Calculated properties

r2SCAN gives intermetallic YbHgSn in P63mc, No. 186 a minimum over directions of the r2SCAN phonon-limited resistivity ρ at 300 K of 33.55 μΩ-cm, a resistivity ratio of the least conductive to the most conductive direction at the r2SCAN level of 2.29, a phonon contribution to the electrical resistivity at 77 K (Ziman formula) of 9.23 μΩ-cm, a r2SCAN relative temperature coefficient of the electron-phonon resistivity, d(ln ρ)/dT, at 300 K of 0.341 % per K, an electron transport lifetime τ_tr at 300 K (Drude model, r2SCAN) of 24.2 fs and an unscreened plasma frequency ω_p from the r²SCAN functional of 2.21 eV.
PBEsol gives NaPd4InSi in P4/mmm a minimum eigenvalue of the electron-phonon resistivity tensor ρ_e-ph at 300 K of 4.15 μΩ-cm, a resistivity anisotropy ρ_max/ρ_min of 2.17, a phonon contribution to the electrical resistivity at 77 K (Ziman formula) of 1.17 μΩ-cm, a phonon-limited (1/ρ)(dρ/dT) at T = 300 K of 0.36 % per K, a τ_Drude(300 K) of 23.7 fs and a PBEsol plasma energy of 5.65 eV.
r2SCAN gives CaClF3 in Amm2 a total magnetic moment per atom of 0.0 Bohr magnetons per atom.
When KAuS (Cmcm) is measured, the volume is 26.89 Å³/atom (diffraction). r²SCAN+rVV10 predicts that KAuS in Cmcm has a volume of 26 Å³ per atom.